Calculated properties

* trigonal TaCo₂P₂ (P3̄m1): r²SCAN lattice constant a 3.586 Å, lattice constant c 5.818 Å, density 9.246 g/cm³, mean distance to the nearest neighbour 2.230 Å
* rhombohedral BaSrCuGe (R3m): PBEsol (remark: without LO-TO splitting) highest zone-center phonon frequency 182 cm⁻¹
* ZrCu2Sn (Fm-3m): r2SCAN+SOC volume 16 Å³ per atom
* cubic TiV₂Ru (F4̄3m), external pressure of 9 GPa: HSE06 computed band gap 0.0 eV
* tetragonal ordered PdIn₀.₅Al₀.₅ (P4/mmm): MACE-MPA-0 (machine-learned potential) formation energy -0.7 eV per atom
* monoclinic ordered GaI₀.₅Br₀.₅ (C2/m): optPBE-vdW (remark: doubtful: the gap is so narrow that the bands may be inverted) hole mass (harmonic mean over directions) 0.100 m_e
* CsAu2Cl2I (P21/m): vdW-DF-cx computed band gap 1.2 eV
* Zn4Hf4Bi3Sb (I4mm): r²SCAN formation energy -0.2 eV per atom
* tetragonal ordered Ga₀.₇₅Al₀.₂₅P (I4̄2m): r2SCAN+D4 volume 20 Å³ per atom
* tetragonal VRuSi (I4mm): PBEsol lowest optical phonon at the zone centre (negative if imaginary) 239.4 cm⁻¹, resistivity from phonons at 300 K (in the basal plane) 23.16 μΩ cm, resistivity from phonons at 300 K (along c) 27.29 μΩ cm, electron-phonon coupling constant λ 0.458, electrons' mean free path at 300 K 5.866 nm
* cubic V₂MoRu (Fm3̄m), in the Nb₂MoRu lattice: mBEEF density of states within about 0.2 eV of the Fermi level 0.579 states/eV per atom
* rhombohedral CsICl₂ (R3̄m): PBEsol volume 34 Å³ per atom [measured: volume 35.27 Å³/atom (diffraction)]